Simulation summary

Within DFT-PBE, CdZnSn2O6 (space group R3, #146) ((0001) biaxial strain, ε = +1%) is found to have a perpendicular strain ε_⊥ along the (0001) normal of -0.883 %.
Hf3V2CN4 (space group R-3m, #166) was studied in PET-OMat-S (machine-learned potential), where its bulk elastic modulus equals 240 GPa.
L12 Fe3Pd (spin-paired calculation) was studied in DFT-r2SCAN (remark: doubtful: it includes the strain energy of another functional's geometry), where its ΔE relative to the FM-initialized calculation equals 1063 meV per Fe atom.
TaTiWMo (space group Pmmn, #59) (+3% strain along [100], no Poisson relaxation) was studied in EAM (force field), where its ΔE vs. the undeformed cell equals 14.14 meV per atom and its uniaxial normal stress (compression negative) equals 8.712 GPa.
wurtzite AlP (space group P6_3mc, #186) (uniaxially strained by +2% along [11-20]) was studied in DFT-r2SCAN, where its average ε_∞ equals 7.389. Experimentally, unstrained AlP (F-43m) has an electronic permittivity of 7.54.
Within MACE-MPA-0 (machine-learned potential), Pb2RuNbO6 (space group P4/mbm, #127) is found to have a V/N of 13.5 A^3/atom.
Within TPSS, YGaAl2N4 (space group P-42m) is found to have a hole effective mass (harmonic mean over directions) of 1.520 m_e.
Within PW91, Li2SnF6 (space group P-31m, #162) (uniaxially strained by +0.5% along [11-20]) is found to have a V/N of 11.6 A^3/atom.
Within DFT-PBEsol, HfMo2Cr (space group P2/m) is found to have an a of 2.829 Å, a cell parameter along the b axis of 4.320 Å, a lattice parameter c of 5.135 Å, a mass per unit volume of 11.37 g/cm3, a mean nearest-neighbour distance of 2.648 Å and a conventional unit cell angle β of 100.5 °.
Within DFT-PBEsol, SnMoS4 (space group Imma, #74) (at 0.5 GPa) is found to have a largest Mo–ligand distance in the first coordination shell of 2.416 Å and a (V − V_0)/V_0 of -1.460 %.
BaSrTiSnO6 (space group F-43m, #216) was studied in DFT-PBE, where its average electron effective mass equals 0.45 m_e.
Within DFT-r2SCAN, SrSb2V2O9 (space group Aea2, #41) is found to have a total magnetic moment per atom of 0.00 Bohr magnetons per atom.